We ran r2SCAN on AlCu (No. 123) ((110) in-plane biaxial strain of +2%) and found that its lowest optical-branch frequency at the BZ center (negative for an imaginary mode) is 214.8 cm^-1.
When IrPd₂NiSi₄ (No. 6) is calculated with PBEsol, the volume is 13.8 Å³/atom.
We ran PW91 on LuIn2Ga (P4/mmm) and found that its bulk elastic modulus is 59 GPa.
We ran rVV10 on SnGeS2Se2 (P3m1) and found that its VRH shear modulus G is 16.11 GPa, its polycrystalline Young's modulus (Hill) is 42.14 GPa, its c11 is 98.33 GPa, its c12 is 37.83 GPa, its c13 is 21.55 GPa and its c33 is 31.36 GPa.
We ran PBE on ilmenite cobalt metastannate (lattice parameters set to MnSnO₃ values) and found that its max. atomic spin moment m_s is 2.589 Bohr magnetons.
We ran r2SCAN on HZO (HfZrO₄) (No. 119) and found that its lowest optical-branch frequency at the BZ center (negative for an imaginary mode) is 131.1 cm^-1, its relative permittivity ε_r (electronic contribution, averaged over directions) is 3.997 and its zero-frequency electronic refractive index (directional average) is 1.999.
We ran PBE+D3(BJ) on nickel phosphorus trisulfide (NiPS₃) (No. 12) (+1% biaxial strain parallel to (001), zero out-of-plane strain) and found that its max. atomic spin moment m_s is 1.092 Bohr magnetons, its elastic strain energy is 1.880 meV/atom and its mean in-plane stress (negative in compression) is 1.834 GPa. Experiment gives unstrained NiPS3 (C2/m) an ordered moment of 1.05 μB (for Ni, by neutron diffraction).
We ran r2SCAN on NbReS4 (P-6m2) and found that its DOS near E_F (about ±0.2 eV) is 0.693 states/eV per atom.
We ran r2SCAN on magnesium orthosilicate (Mg₂SiO₄) (No. 164) and found that its theoretical energy band gap is 3.69 eV. Measurements on Mg2SiO4 (forsterite, Pnma) find a band gap of 8.8 eV.
We ran LDA on SiGe (No. 156) and found that its volume is 20.6 Å³/atom.
When Sn7ZnSe8 (Cm) is calculated with HSE06@PBE, the theoretical energy band gap is 0.56 eV.
When BaCaZr₂O₆ (No. 123) (lattice parameters set to SrCaZr₂O₆ values) is calculated with RPBE, the theoretical energy band gap is 3.32 eV.
When a 2D form of Sn₂SSe (+3.2% in-plane uniaxial strain perpendicular to the shortest lattice vector, other dimensions fixed) is calculated with LAK, the ionisation energy is 4.58 eV.
When FeB-type titanium monosilicide (No. 62) is calculated with PBEsol, the volume is 14.5 Å³/atom.
When rock-salt HfN (Fm-3m) is calculated with LDA, the volume is 11.1 Å³/atom. Measurements on it find a volume of 11.53 Å³/atom (diffraction).
We ran PBE on lanthanum tantalate (LaTaO₄) (No. 115) (lattice parameters set to YTaO₄ values) (remark: without LO-TO splitting) and found that its highest Γ-point phonon frequency is 711 cm^-1. When unstrained LaTaO4 (P21/c) is measured, the highest zone-centre phonon is 832 cm⁻¹ (polycrystal, 97.5% dense, infrared reflectivity fit).